With DFT (PBEsol), we obtain for the (100) surface of YMnSi in P4/nmm (7.8 Å film) a magnetic moment per atom of 0.60 μB per atom.

With HSEsol, we obtain for NbO4V in Pmma, No. 51 a magnetic moment per atom of 0.33 μB per atom.

With DFT (LDA), we obtain for a (100)-oriented Co3Pd4 surface in C2/m, No. 12 (10.5 Å film) a magnetic moment per atom of 1.00 μB per atom.

With DFT (PBEsol), we obtain for an isolated sheet of CrSeTe in P3m1, No. 156 (3 layers) a magnetic moment per atom of 0.78 μB per atom.

Calculations on rutile vanadium dioxide with DFT (PBEsol) yield a magnetic moment per atom of 0.33 μB per atom.

With MS2, we obtain for MnNiTe2 in P-3m1, No. 164 (remark: doubtful) a magnetic moment per atom of 0.77 μB per atom.

Calculations on a (110)-oriented CoFe surface in Pm-3m, No. 221 (4.0 Å film) with DFT (PBEsol) yield a magnetic moment per atom of 2.26 μB per atom.

Calculations on CoFeNi in P3m1, No. 156 with DFT (PBE) yield a magnetic moment per atom of 1.56 μB per atom. In experiments on Fe0.333Co0.333Ni0.333 (alloy, Fm-3m), the saturation moment per atom is 1.702 μB (5 K, SQUID magnetometry).

Calculations on a (001)-oriented film of cobalt (about 12 Å thick) with RPBE yield a magnetic moment per atom of 1.70 μB per atom.

With WC, we obtain for Fe2NiPt in Pmmm, No. 47 a magnetic moment per atom of 1.58 μB per atom.

Calculations on BiFeLaO6Sc in R3, No. 146 with hybrid DFT (HSE06) (remark: not the ground state) yield a magnetic moment per atom of 0.50 μB per atom.

With DFT (PBE), we obtain for a (001) film of MnP (about 9 Å thick, with B for the outermost P) a magnetic moment per atom of 0.72 μB per atom.

With optB88-vdW, we obtain for the (111) surface of bcc Fe in Im-3m (4.8 Å film) a magnetic moment per atom of 2.51 μB per atom.

Calculations on a (100)-oriented CaMnSi surface in P4/nmm, No. 129 (7.9 Å film) with DFT (PBE) yield a magnetic moment per atom of 0.71 μB per atom.

With DFT (PBE), we obtain for As2Fe8PbSb in I4mm, No. 107 a magnetic moment per atom of 1.49 μB per atom.

Calculations on a (010)-oriented CoNi2Pt2 surface in Imm2, No. 44 (5.4 Å film) with DFT (r2SCAN) yield a magnetic moment per atom of 0.89 μB per atom.